First-principles data

rock-salt CaS (space group Fm-3m) was studied in HSE, where its computed smallest direct gap equals 4.273 eV. Experiment gives it a smallest direct gap of 5.3 eV.
Within PBE0@PBE, β-tridymite SiO2 (space group P63/mmc) (+1.2% uniaxial strain along [11-20]) is found to have a computed smallest direct gap of 7.955 eV. Measurements on unstrained SiO2 (P42/mnm) find an optical gap of 8.75 eV (single crystal, 290 K, optical absorption threshold).
Within HSE, ScInO3 (space group R-3c) is found to have a computed smallest direct gap of 3.530 eV.
A 2D sheet of Hf3S5Se (in-plane εxx = εyy = -0.75%) was studied in GGA-PBEsol, where its computed smallest direct gap equals 1.616 eV.
Within HSEsol, TiSn2SiO8 (space group P3m1, #156) (at 1 gigapascals) is found to have a computed smallest direct gap of 4.909 eV.
Within r²SCAN, the magnesium zinc oxide MgZnO2 (space group R3m, #160) ((0001) biaxial strain, ε∥ = +3%, ε⊥ = 0) is found to have a computed smallest direct gap of 1.980 eV. Experiment gives MgZnO2 (alloy, P63mc) a band gap of 4.5 eV (film).
the gallium nitride GaN (space group P63/mmc, #194) was studied in DFT-LDA, where its computed smallest direct gap equals 1.870 eV. Measurements on GaN (2H, P63mc) find a band gap of 3.4 eV.
Within PBEsol+U, a 2D sheet of cadmium tin oxide CdSn3O4 (same cell size and shape as MgSn3O4) is found to have a computed smallest direct gap of 1.340 eV.
Within HSEsol, a 2D sheet of SnGeTe2 is found to have a computed smallest direct gap of 1.230 eV.
1T-HfSe2 (space group P-3m1, #164) (-1.5% biaxial strain parallel to (0001)) was studied in HSEsol, where its computed smallest direct gap equals 1.901 eV. In experiments on unstrained HfSe2 (1T, P-3m1), the smallest direct gap is 2.02 eV (reflectivity).
the titanium germanide TiGe (space group P63mc, #186) (same cell size and shape as SnGe) was studied in PW91, where its computed smallest direct gap equals 0.587 eV.
the hafnium titanium oxide HfTiO4 (space group Pc, #7) was studied in GW (G0W0@PBEsol), where its computed smallest direct gap equals 4.770 eV.
Within HSE06@PBE, the hafnium zirconium oxide HfZrO4 (space group P-4m2, #115) (uniaxially strained by -1% along [001]) is found to have a computed smallest direct gap of 6.320 eV.
Within WC, the scandium lead tantalum oxide ScPb2TaO6 (space group Amm2, #38) (uniaxially strained by +1% along [001]) is found to have a computed smallest direct gap of 2.641 eV.
GaAlAsBi (space group I212121, #24) (+2% biaxial strain parallel to (001)) was studied in PBE0 (remark: doubtful: the run may have ended in a false, metastable or unconverged electronic or spin state), where its computed smallest direct gap equals 0.259 eV.
Cd4SeTe3 (space group I-42m, #121) was studied in GGA-PBE, where its computed smallest direct gap equals 0.586 eV.